| Crystal | Space group | System | Functional | Remark | Result | measured |
|---|---|---|---|---|---|---|
| HfZr2Rh6Ga3 | Immm | at 2.5 GPa | optB88-vdW | - | D(E) averaged from about 0.4 eV below to about 0.4 eV above E_F 0.309 states/eV per atom | - |
| AlInSSe2 | Cc | - | DFT-PBEsol | - | polycrystalline transverse sound velocity 1.934 km/s; Debye temperature from elastic constants 216.9 K | - |
| yttrium silver selenide YAgSe2 | C2/m | - | DFT-PBEsol | - | ε_s 15 | - |
| zirconium gallium germanide ZrGaGe2 | I4/mmm | - | PET-OMAD-S (machine-learned potential) | - | VRH shear modulus G 41.20 GPa; VRH Young's modulus 109.3 GPa; elastic stiffness c11 159.8 GPa; elastic stiffness c12 107.1 GPa; elastic stiffness c13 59.86 GPa; elastic stiffness c33 170.9 GPa | - |
| VMo2S3Se3 | P3m1 | - | rVV10+SOC | doubtful | D(E) averaged from about 0.2 eV below to about 0.2 eV above E_F 0.481 states/eV per atom; largest local spin magnetic moment μ_spin 0.609 μ_B | - |
| Zr2GeN | P63/mmc | - | DFT-PBEsol | - | lowest q = 0 optical phonon frequency ν_opt (minus sign if imaginary) 82.75 cm^-1 | - |
| strontium iron copper oxide Sr3FeCu2O6 | C2/m | - | LDA+SOC | - | computed bandgap energy 0.0 eV | - |
| HKNaP | P3m1 | - | MACE-MPA-0 (machine-learned potential) | - | VRH shear modulus G 9.15 GPa; VRH Young's modulus 23.84 GPa; elastic stiffness c11 49.22 GPa; elastic stiffness c12 24.82 GPa; elastic stiffness c13 6.86 GPa; elastic stiffness c33 24.38 GPa | - |
| Ag2BaS3SeSi | Cm | - | PET-OMat-S+D3(BJ) (machine-learned potential) | - | V/N 23 Å³ per atom | - |
| At2Cl2Cs2Pb | I4/mmm | under 1.5 GPa | DFT-r2SCAN | - | V/N 42 Å³ per atom | - |
| Rh2Ni3 | I4/mmm | - | DFT-HSE06 | doubtful: the cell isn't fully relaxed | ΔH_f -0.1 eV atom⁻¹ | - |
| intermetallic Ba4LiZn | P4/mmm | - | PET-OMat-S (machine-learned potential) | - | ΔH_f 0.0 eV atom⁻¹ | - |
| intermetallic Ag2CuIn | P4/mmm | - | HSE03 | - | lowest q = 0 optical phonon frequency ν_opt (minus sign if imaginary) 82.07 cm^-1 | - |
| AsLi3SSe3 | Cm | - | rev-vdW-DF2 | - | V/N 23 Å³ per atom | - |
| AsB6P3Sb2 | P1 | - | DFT-r2SCAN | - | lowest q = 0 optical phonon frequency ν_opt (minus sign if imaginary) 133.6 cm^-1 | - |
| scandium indium nitride ScIn2N3 | Immm | - | TM | - | m_e* 0.13 m_0 | - |
| Hg4MgS3Te2 | I-4m2 | - | DFT-PBEsol | - | elastic stiffness c44 16.05 GPa; Hill-averaged Poisson ratio 0.380; polycrystalline longitudinal sound velocity 3.128 km/s; polycrystalline transverse sound velocity 1.377 km/s; Debye temperature from elastic constants 151.5 K | - |
| zinc-blende CdTe | F-43m | +1.6% uniaxial strain along [110], other dimensions held | DFT-r2SCAN | - | strain energy E_s 1.735 meV atom⁻¹; uniaxial stress (+ tensile, − compressive) 0.977 GPa | - |
| sodium bismuth indium telluride Na2BiInTe4 | P2/m | - | DFT-HSE06 | - | V/N 32 Å³ per atom | - |
| cobalt boride Co2B | I4/mcm | +1.6% (001) biaxial strain | MACE-MPA-0 (machine-learned potential) | - | V/N 9 Å³ per atom | unstrained Co2B (I4/mcm): volume 8.85 Å³/atom (diffraction) |
| LaAgO | P4/nmm | - | DFT-PBEsol | - | VRH shear modulus G 23.95 GPa; VRH Young's modulus 64.16 GPa; elastic stiffness c11 113.4 GPa; elastic stiffness c12 47.03 GPa; elastic stiffness c13 46.27 GPa; elastic stiffness c33 94.92 GPa | - |
| Cl4Cs3Fr3H2 | C2/m | - | r²SCANh | - | computed E_g^dir 3.892 eV | - |
| titanium niobium nitride Ti3NbN2 | Imm2 | - | revTPSS | doubtful: the average over energy may be far from the value at the Fermi level itself, and can even change the other way | D(E) averaged from about 0.2 eV below to about 0.2 eV above E_F 0.531 states/eV per atom | - |
| intermetallic WPd3 | P63/mmc | - | DFT-r2SCAN | - | lowest q = 0 optical phonon frequency ν_opt (minus sign if imaginary) 94.28 cm^-1 | - |
| Cs6Au2IBr3 | C2 | - | DFT-r2SCAN | - | V/N 50 Å³ per atom | - |
| Al2BInSb4 | P3m1 | - | optB88-vdW | - | D(E) averaged from about 0.2 eV below to about 0.2 eV above E_F 0.096 states/eV per atom | - |
| intermetallic HfNb2 | Cmcm | lattice parameters set to TiNb2 values | DFT-HSE06 | - | computed bandgap energy 0.0 eV | - |
| C2SeSnZr4 | P-6m2 | - | DFT-PBEsol | without LO-TO splitting | top zone-centre optical mode 567 cm^-1 | - |
| lead cadmium telluride Pb4CdTe5 | R-3m | - | DFT-PBEsol | without LO-TO splitting | top zone-centre optical mode 119 cm^-1 | - |
| AsB2P | P-4m2 | under 12 GPa | DFT-HSE06 | - | V/N 12 Å³ per atom | - |
| Pb4S2Te3Zn | R3m | - | r²SCAN+D3(BJ) | - | computed bandgap energy 0.5 eV | - |
| intermetallic InZn | Fd-3m | - | TPSS | - | D(E) averaged from about 0.2 eV below to about 0.2 eV above E_F 0.382 states/eV per atom | - |